{"compound": "BiSc(BO3)2", "space_group": "R-3", "method": "r²SCAN", "average volume per atom [Å^3/atom]": 11.4}
{"compound": "BeAl2C2", "space_group": "P63/mmc", "method": "r²SCAN", "average volume per atom [Å^3/atom]": 10.1}
{"compound": "PaPS", "space_group": "Pca21", "method": "r²SCAN", "average volume per atom [Å^3/atom]": 23.4}
{"compound": "NbSi2P4H", "space_group": "P63/mmc", "method": "r²SCAN+rVV10", "average volume per atom [Å^3/atom]": 17.0}
{"compound": "Ca4Au5Ge3", "space_group": "Cm", "method": "r²SCAN", "average volume per atom [Å^3/atom]": 21.4}
{"compound": "strontium metavanadate (SrV2O6)", "space_group": "Pnma", "lab value": "volume 12.49 Å³/atom (diffraction)", "method": "r²SCAN+rVV10", "average volume per atom [Å^3/atom]": 12.2}
{"compound": "ZrGeAs", "space_group": "P4/nmm", "method": "r²SCAN", "average volume per atom [Å^3/atom]": 18.9}
{"compound": "AuCu3-type LaPd3", "lab value": "volume 18.89 Å³/atom (diffraction)", "method": "r²SCAN", "average volume per atom [Å^3/atom]": 18.5}
{"compound": "Ca4HF7", "space_group": "Pm", "method": "r²SCAN", "average volume per atom [Å^3/atom]": 12.1}
{"compound": "Li3PS4", "space_group": "Pmn21", "method": "r²SCAN", "average volume per atom [Å^3/atom]": 19.7}
{"compound": "NaLi3F4", "space_group": "I4/mmm", "method": "r²SCAN+U", "average volume per atom [Å^3/atom]": 9.2}
{"compound": "LaYSi2H2", "space_group": "Amm2", "method": "r²SCAN", "average volume per atom [Å^3/atom]": 16.6}
{"compound": "NaSrGaH6", "space_group": "P-31c", "method": "r²SCAN+rVV10", "average volume per atom [Å^3/atom]": 12.9}
{"compound": "nevskite (bismuth monoselenide)", "lab value": "BiSe (Fm-3m): volume 26.87 Å³/atom (diffraction)", "method": "r²SCAN", "average volume per atom [Å^3/atom]": 31.3}
{"compound": "ErGa2", "space_group": "Imma", "lab value": "ErGa2 (P6/mmm): volume 20.26 Å³/atom (diffraction)", "method": "r²SCAN", "average volume per atom [Å^3/atom]": 19.5}
{"compound": "Mg6GaPb2", "space_group": "P-62m", "method": "r²SCAN", "average volume per atom [Å^3/atom]": 23.0}
{"compound": "CaThF6", "space_group": "I213", "method": "r²SCAN", "average volume per atom [Å^3/atom]": 14.4}
{"compound": "KTaB2O6", "space_group": "Pmc21", "method": "GGA-PBEsol", "average volume per atom [Å^3/atom]": 13.7}
{"compound": "Cs2PdCl2F3", "space_group": "I4/mmm", "method": "r²SCAN", "average volume per atom [Å^3/atom]": 27.5}
{"compound": "La6TlPb", "space_group": "Fm-3m", "method": "r²SCAN", "average volume per atom [Å^3/atom]": 33.0}
{"compound": "TiNiP8", "space_group": "P-31c", "method": "GGA-PBEsol", "average volume per atom [Å^3/atom]": 14.6}
{"compound": "KH2SI", "space_group": "Pmma", "method": "rev-vdW-DF2", "average volume per atom [Å^3/atom]": 29.5}
{"compound": "Zn3WO6", "space_group": "R3", "method": "r²SCAN+U", "average volume per atom [Å^3/atom]": 10.7}
{"compound": "Li2MgSnSe4", "space_group": "Pmn21", "method": "r²SCAN+rVV10", "average volume per atom [Å^3/atom]": 25.4}
{"compound": "CuNbCl6", "space_group": "R3", "method": "r²SCAN+D4", "average volume per atom [Å^3/atom]": 24.6}
{"compound": "Li2PdAu", "space_group": "Fm-3m", "method": "r²SCAN", "average volume per atom [Å^3/atom]": 13.6}
{"compound": "diantimony trioxide (Sb2O3)", "space_group": "Pnma", "lab value": "Sb2O3 (Fd-3m): volume 17.17 Å³/atom (diffraction)", "method": "HSE06+D3", "average volume per atom [Å^3/atom]": 16.6}
{"compound": "Pt5PbSi", "space_group": "P4/mmm", "method": "r²SCAN", "average volume per atom [Å^3/atom]": 16.4}
{"compound": "stannous tungstate (SnWO4)", "space_group": "I41/a", "lab value": "SnWO4 (Pnna): volume 13.65 Å³/atom (diffraction)", "method": "r²SCAN+rVV10", "average volume per atom [Å^3/atom]": 14.1}
{"compound": "Ca2NbN3", "space_group": "Cmc21", "method": "r²SCAN+rVV10", "average volume per atom [Å^3/atom]": 14.1}
{"compound": "RhPb2", "space_group": "I4/mcm", "lab value": "volume 21.64 Å³/atom (diffraction)", "method": "r²SCAN", "average volume per atom [Å^3/atom]": 22.2}
{"compound": "Eu2MgSi2O7", "space_group": "P-421m", "lab value": "volume 13.84 Å³/atom (293 K, diffraction)", "method": "r²SCAN", "average volume per atom [Å^3/atom]": 13.7}